{"formula": "TcTaSrKO6", "sg": "F-43m", "xc": "r2SCAN+rVV10", "maximum local magnetic moment [μB]": 1.56, "μ_0M_s [T]": 0.00, "energy of the lowest non-ferromagnetic order relative to the ferromagnetic state [meV per magnetic atom]": -129.6}
{"formula": "Ti2Cu4Zn", "sg": "R-3m", "xc": "DFT (r2SCAN)", "maximum local magnetic moment [μB]": 0.56, "μ_0M_s [T]": 0.00, "absolute spin polarisation at the Fermi level [%]": 0.0, "energy of the lowest non-ferromagnetic order relative to the ferromagnetic state [meV per magnetic atom]": -14}
{"formula": "LiCrSi2O6", "sg": "C2/c", "xc": "DFT-PBE", "maximum local magnetic moment [μB]": 2.33, "μ_0M_s [T]": 0.00, "energy of the lowest non-ferromagnetic order relative to the ferromagnetic state [meV per magnetic atom]": -7, "experiment": "LiCrSi2O6 (P21/c): ordered moment 2.06 μB (for Cr, by neutron diffraction)"}
{"formula": "Nb4Co8Al3Si", "sg": "I4/mmm", "xc": "DFT (r2SCAN)", "maximum local magnetic moment [μB]": 1.27, "μ_0M_s [T]": 0.51, "absolute spin polarisation at the Fermi level [%]": 99, "energy of the lowest non-ferromagnetic order relative to the ferromagnetic state [meV per magnetic atom]": 161}
{"formula": "Eu2BO3Cl", "sg": "P-3m1", "xc": "DFT-PBE", "maximum local magnetic moment [μB]": 6.77, "μ_0M_s [T]": 1.35, "absolute spin polarisation at the Fermi level [%]": 89, "energy of the lowest non-ferromagnetic order relative to the ferromagnetic state [meV per magnetic atom]": 0.0}
{"formula": "FeLiSe2", "sg": "R3m", "xc": "r2SCAN+rVV10", "maximum local magnetic moment [μB]": 3.50, "μ_0M_s [T]": 0.00, "energy of the lowest non-ferromagnetic order relative to the ferromagnetic state [meV per magnetic atom]": -250}
{"formula": "cubic Laves phase Mg2Gd", "xc": "DFT-PBE", "maximum local magnetic moment [μB]": 7.25, "μ_0M_s [T]": 0.00, "absolute spin polarisation at the Fermi level [%]": 0.0, "energy of the lowest non-ferromagnetic order relative to the ferromagnetic state [meV per magnetic atom]": -13}
{"formula": "NiVB3", "sg": "Cmcm", "xc": "DFT (r2SCAN)", "maximum local magnetic moment [μB]": 0.17, "μ_0M_s [T]": 0.00, "absolute spin polarisation at the Fermi level [%]": 0.0, "energy of the lowest non-ferromagnetic order relative to the ferromagnetic state [meV per magnetic atom]": -1}
{"formula": "VTaO4", "sg": "I4_1md", "xc": "DFT-PBE", "maximum local magnetic moment [μB]": 1.45, "μ_0M_s [T]": 0.35, "absolute spin polarisation at the Fermi level [%]": 100, "energy of the lowest non-ferromagnetic order relative to the ferromagnetic state [meV per magnetic atom]": 18}
{"formula": "CrSiS3", "sg": "R-3", "xc": "DFT-PBE", "maximum local magnetic moment [μB]": 2.64, "μ_0M_s [T]": 0.00, "energy of the lowest non-ferromagnetic order relative to the ferromagnetic state [meV per magnetic atom]": -68}
{"formula": "MnBi2O3F3", "sg": "Pc", "xc": "r2SCAN+rVV10", "maximum local magnetic moment [μB]": 3.17, "μ_0M_s [T]": 0.00, "energy of the lowest non-ferromagnetic order relative to the ferromagnetic state [meV per magnetic atom]": -1}
{"formula": "YbCe2BaO6", "sg": "R3", "xc": "DFT (r2SCAN)", "maximum local magnetic moment [μB]": 0.67, "μ_0M_s [T]": 0.00, "absolute spin polarisation at the Fermi level [%]": 100, "energy of the lowest non-ferromagnetic order relative to the ferromagnetic state [meV per magnetic atom]": -2}